| formula | symmetry | case | functional | remark | result | expt. |
|---|---|---|---|---|---|---|
| Sr2FeZnO6 | Fm-3m, No. 225 | under 3 GPa | SCAN | - | density of states within about 0.2 eV of the Fermi level 0.415 states/eV per atom; spin polarisation near the Fermi level -94.30 %; largest spin moment on one atom 2.372 μB | - |
| Cr2AlN | P6_3/mmc, No. 194 | - | AM05+SOC | - | density of states within about 0.2 eV of the Fermi level 1.140 states/eV per atom; largest spin moment on one atom 1.281 μB; largest orbital moment on one atom, in size 0.005 μB | - |
| HfNbS3Te | P3m1, No. 156 | ε_[1-100] = -1.5%, uniaxial | r²SCAN+rVV10 | - | density of states within about 0.2 eV of the Fermi level 0.511 states/eV per atom; energy relative to the unstrained cell 2.124 meV/atom; uniaxial stress, positive in tension -1.821 GPa | - |
| MgPt5P | P4/mmm, No. 123 | - | WC | - | density of states within about 0.2 eV of the Fermi level 0.433 states/eV per atom | - |
| In2PSb | P-4m2 | at 1.5 GPa | HSE06 | doubtful | density of states within about 0.2 eV of the Fermi level 0.337 states/eV per atom | - |
| iron monoboride (FeB) | Cmcm, No. 63 | +1.5% [010] uniaxial strain, lateral dimensions fixed | PBEsol | - | density of states within about 0.2 eV of the Fermi level 0.820 states/eV per atom; mean Fermi velocity 2.538 10⁵ m/s; spin polarisation near the Fermi level -50.10 %; largest spin moment on one atom 1.245 μB; magnetocrystalline anisotropy (positive for an easy axis) 0.031 meV/atom; magnetocrystalline anisotropy per volume (positive for an easy axis) 0.626 MJ/m³ | unstrained FeB (Pnma): ordered moment = 1.1 μB (for Fe, 4 K, magnetisation), magnetic anisotropy constant = 0.4 MJ/m³ (an effective constant for the orthorhombic crystal, at room temperature) |
| Mo2ReS4Se2 | Cm, No. 8 | under 1 GPa | LDA | - | density of states within about 0.2 eV of the Fermi level 0.563 states/eV per atom | - |
| Hf2Zr2C3O | R-3m, No. 166 | under 5 GPa | PBEsol | - | density of states within about 0.2 eV of the Fermi level 0.292 states/eV per atom | - |
| ordered Nb0.8Ta0.2W | P4/mmm, No. 123 | - | v2-sregTM | - | density of states within about 0.2 eV of the Fermi level 0.692 states/eV per atom | - |
| Zr2NbGe2 | P4/mbm | - | AM05 | - | density of states within about 0.2 eV of the Fermi level 0.497 states/eV per atom | - |
| Mg2Sc2Mn | I4/mmm, No. 139 | - | LDA | - | density of states within about 0.2 eV of the Fermi level 0.823 states/eV per atom; spin polarisation near the Fermi level -39.15 %; largest spin moment on one atom 0.875 μB | - |
| La2PdAs2 | P6_3/mmc, No. 194 | under 1 GPa | WC | - | density of states within about 0.2 eV of the Fermi level 0.233 states/eV per atom | - |
| Pd2CuIn2 | I4/mmm, No. 139 | - | PBEsol | doubtful | density of states within about 0.2 eV of the Fermi level 0.311 states/eV per atom | - |
| Ba3BiO | Pm-3m, No. 221 | -1% biaxial strain parallel to (111) | r2SCAN | - | density of states within about 0.2 eV of the Fermi level 0.515 states/eV per atom; energy relative to the unstrained cell 1.825 meV/atom; mean in-plane stress, positive in tension -0.806 GPa | - |
| BaPdSn2 | Cmcm | - | MS-PBEl | - | density of states within about 0.2 eV of the Fermi level 0.341 states/eV per atom | - |
| Zr2GeC MAX phase | - | (0001) biaxial strain, ε∥ = +2.25%, ε⊥ = 0 | MS2 | - | density of states within about 0.2 eV of the Fermi level 0.382 states/eV per atom | - |
| Ti2Co3Ni2Al3 | P4mm, No. 99 | - | MS0 | - | density of states within about 0.2 eV of the Fermi level 0.425 states/eV per atom; spin polarisation near the Fermi level 38.77 %; largest spin moment on one atom 1.282 μB | - |
| NiCo2Sn2 | Pmma | - | r2SCAN | - | density of states within about 0.2 eV of the Fermi level 0.596 states/eV per atom; spin polarisation near the Fermi level -19.04 %; largest spin moment on one atom 0.882 μB | - |
| Sn2CuIn2 | C2/m | - | MN15-L | doubtful | density of states within about 0.2 eV of the Fermi level 0.363 states/eV per atom | - |
| TaHg3 | P-6m2, No. 187 | - | r2SCAN | - | density of states within about 0.2 eV of the Fermi level 0.532 states/eV per atom; mean Fermi velocity 4.696 10⁵ m/s | - |
| Hf3Ge2 | P4/mbm, No. 127 | -3.6% biaxial strain parallel to (001) | HSEsol+SOC | - | density of states within about 0.2 eV of the Fermi level 0.485 states/eV per atom | - |
| Y2NiZn | P21/m | +0.8% uniaxial strain along [001] | PBEsol | - | density of states within about 0.2 eV of the Fermi level 0.852 states/eV per atom; energy relative to the unstrained cell 0.084 meV/atom; uniaxial stress, positive in tension 0.203 GPa | - |
| NbAu4 | I4/mmm | - | AM05 | - | density of states within about 0.2 eV of the Fermi level 0.481 states/eV per atom | - |
| LuNiGa5 | P4/mmm, No. 123 | +1.5% biaxial strain parallel to (001) | HSE12s | - | density of states within about 0.2 eV of the Fermi level 0.338 states/eV per atom; energy relative to the unstrained cell 4.131 meV/atom; mean in-plane stress, positive in tension 2.612 GPa | - |
| La2Zn5Sn3 | P-4m2, No. 115 | - | r2SCAN | - | density of states within about 0.2 eV of the Fermi level 0.217 states/eV per atom | - |
| Co7Ir | P4/mmm, No. 123 | - | HSE06 | doubtful: the cell isn't fully relaxed | density of states within about 0.2 eV of the Fermi level 0.369 states/eV per atom; spin polarisation near the Fermi level -41.84 %; largest spin moment on one atom 2.268 μB | - |
| WMn2Ge | P4/mmm, No. 123 | +2.25% biaxial strain parallel to (001) | SCAN | - | density of states within about 0.2 eV of the Fermi level 0.284 states/eV per atom; mean Fermi velocity 4.237 10⁵ m/s; energy relative to the unstrained cell 19.04 meV/atom; mean in-plane stress, positive in tension 10.79 GPa | - |
| Cd3BN3 | P4/mmm, No. 123 | - | PBEsol | - | density of states within about 0.2 eV of the Fermi level 0.082 states/eV per atom; shear modulus (Hill average) 31.25 GPa; Young's modulus (Hill average) 86.15 GPa; elastic constant C11 204.4 GPa; elastic constant C12 95.38 GPa; elastic constant C13 73.48 GPa | - |
| HgMn3S2Te2 | R3m, No. 160 | - | r2SCAN | - | density of states within about 0.2 eV of the Fermi level 0.214 states/eV per atom; spin polarisation near the Fermi level -74.79 %; largest spin moment on one atom 4.464 μB | - |
| Hf3Si | Cmcm, No. 63 | - | PBEsol | - | density of states within about 0.2 eV of the Fermi level 0.620 states/eV per atom | - |
| Rh3Al | Pmmn, No. 59 | at the lattice parameters of Cu3Al | OFR2 | - | density of states within about 0.2 eV of the Fermi level 0.761 states/eV per atom | - |
| Ca2WInO6 | Fm-3m, No. 225 | under 4 GPa | PBEsol | doubtful: the average over energy may be far from the value at the Fermi level itself, and can even change the other way | density of states within about 0.2 eV of the Fermi level 0.698 states/eV per atom | - |